Calculated properties

Task: estimate the r²SCANh result for Rh(W) in rhombohedral Ba3W2O9 (R-3c) (1 out of 4) (remark: doubtful).
Answer: theoretical largest spacing between adjacent energy levels near the Fermi level 2.163 eV

Task: estimate the r2SCAN result for the orthorhombic Pt4Pd5Zn (110) surface (Pmmm) (slab thickness = 9.0 Å).
Answer: theoretical Eg 0.00 eV

Task: estimate the r2SCAN result for the hexagonal NiZn2Al6 (10-10) surface (P-62m) (slab thickness = 17.9 Å).
Answer: average nearest-neighbor distance ⟨dNN⟩ 2.511 Å, slab thickness between the outermost nuclei 16.31 Å and shortest interatomic distance d_min 2.424 Å

Task: estimate the r2SCAN result for neutral Co(Rh) in cubic NbRhCo4 (F-43m) (24-atom supercell, referenced to the pure elements) (remark: doubtful: it includes the strain energy of another functional's geometry).
Answer: E_form 0.72 eV

Task: estimate the PET-MAD-S 1.6 (machine-learned potential) result for monoclinic Ta5Mo3 (C2/m) (remark: without LO-TO splitting).
Answer: ω_max(Γ) 214 cm^-1

Q: What does PBEsol give for neutral Si(Pd) in orthorhombic Hf3PdNiSi3 (Amm2) (48-site supercell)?
A: The electronic DOS in a window of about ±0.4 eV centered on the Fermi energy is 0.429 states/eV per atom.

Q: What does PBEsol give for CaCuIn (P-62m)?
A: The electronic DOS in a window of about ±0.2 eV centered on the Fermi energy is 0.544 states/eV per atom.

Q: What does WC give for the (100) surface of LaCoSi3 (I4mm) (6.2 Å film)?
A: The theoretical Eg is 0.00 eV.

Task: estimate the HSE06 result for orthorhombic NiSiSe (Pca21) (remark: doubtful: it includes the strain energy of another functional's geometry).
Answer: ΔEf -0.37 eV per atom

Q: What does HSE06 give for the orthorhombic TaWMo2 (010) surface (Immm) (slab thickness = 9.0 Å)?
A: The work function φ is 4.69 eV.

Task: estimate the BEEF-vdW result for the (110) surface of TiAu2Cu (P4/mmm) (4.2 Å film).
Answer: electronic DOS in a window of about ±0.2 eV centered on the Fermi energy 0.675 states/eV per atom and spin polarization around the Fermi energy 30.11 %

Q: What does r2SCAN give for Co(Pt) in orthorhombic NbPtSi (Pnma) (25% Co substitution)?
A: The electronic DOS in a window of about ±0.4 eV centered on the Fermi energy is 0.525 states/eV per atom.

Task: estimate the r2SCAN result for the (10-10) surface of Hf2GaN (P63/mmc) (11.0 Å film).
Answer: E_surf 2.46 J/m²

Task: estimate the SOGGA result for neutral Va(Si) in tetragonal Nb4ZnSi (P4/mcc) (24-site supercell).
Answer: electronic DOS in a window of about ±0.4 eV centered on the Fermi energy 0.816 states/eV per atom

Task: estimate the r2SCAN result for Ti(Nb) in tetragonal Ba2BiNbO6 (I4/m) (1 out of 4).
Answer: substitutional energy 0.76 eV

Task: estimate the r²SCAN-L result for neutral Ag(Pt) in tetragonal Pt4Ag5 (I4/mmm) (27-site supercell).
Answer: electronic DOS in a window of about ±0.4 eV centered on the Fermi energy 0.545 states/eV per atom

Task: estimate the PET-MAD-S 1.6 (machine-learned potential) result for monoclinic La6PS5 (C2/m) (remark: without LO-TO splitting).
Answer: ω_max(Γ) 270 cm^-1

Task: estimate the HSE06 result for a (100) film of Hf2In5 (about 10 Å thick, with Tl for the outermost In).
Answer: theoretical Eg 0.00 eV

Task: estimate the r²SCAN+SOC result for the monoclinic BaIrCu (100) surface (C2/m) (slab thickness = 10.6 Å).
Answer: electronic DOS in a window of about ±0.2 eV centered on the Fermi energy 0.522 states/eV per atom

Q: What does PBEsol give for MgCr5Te3Se5 (Cm) (remark: doubtful: the average over energy may be far from the value at the Fermi level itself, and can even change the other way)?
A: The electronic DOS in a window of about ±0.4 eV centered on the Fermi energy is 0.247 states/eV per atom.

Q: What does PBEsol give for Na substituting for Ca in a sheet of CaS2O6 (1 in 4)?
A: The total spin moment ms of the cell is 1 Bohr magnetons and the largest on-site spin moment is 0.037 Bohr magnetons.

Q: What does HSE06 give for the cubic WCrFeAl (110) surface (F-43m) (slab thickness = 4.1 Å) (remark: doubtful)?
A: The work function φ is 4.95 eV.

Task: estimate the PBEsol result for hexagonal Rb6AsBi (P-6m2).
Answer: ΔEf -0.30 eV per atom

Task: estimate the HSE06 result for L12 VRh3.
Answer: electronic DOS in a window of about ±0.2 eV centered on the Fermi energy 0.397 states/eV per atom and avg. Fermi velocity vF 6.332 10⁵ m/s

Q: What does PBEsol give for the tetragonal ordered Zr0.5Ti0.5O2 (100) surface (P-421m) (slab thickness = 9.4 Å)?
A: The theoretical minimum direct band gap is 2.963 eV.
When bulk Zr0.5Ti0.5O2 (alloy, Pbcn) is measured, the band gap is 3.65 eV (diffuse reflectance at room temperature).

Q: What does PBEsol give for the tetragonal B2CS (110) surface (I-42d) (slab thickness = 7.3 Å)?
A: The E_surf is 1.91 J/m².

Task: estimate the r²SCAN+SOC result for the tetragonal SrIr2In2 (100) surface (I4/mmm) (slab thickness = 4.5 Å).
Answer: work function φ 3.75 eV

Q: What does revTPSS give for a sheet of As2Te3?
A: The electron affinity is 4.28 eV.

Task: estimate the HISS+SOC result for P substituting for As (site 3 of 5) in In4Al4As5Sb3 (Cm) (1 in 10).
Answer: theoretical largest spacing between adjacent energy levels near the Fermi level 1.083 eV and theoretical E_gap (HOMO-LUMO) 1.083 eV

Q: What does PBEsol give for the tetragonal Nb5In (110) surface (P4/mmm) (slab thickness = 4.8 Å)?
A: The electronic DOS in a window of about ±0.2 eV centered on the Fermi energy is 1.405 states/eV per atom.

Q: What does r2SCAN give for tetragonal NpS2 (P4/nmm)?
A: The electronic DOS in a window of about ±0.4 eV centered on the Fermi energy is 0.803 states/eV per atom, the spin polarization around the Fermi energy is 77.12 % and the largest on-site spin moment is 3.579 Bohr magnetons.

Task: estimate the PET-OMat-S (machine-learned potential) result for RuNi8 (I4/mmm).
Answer: bulk elastic modulus 196 GPa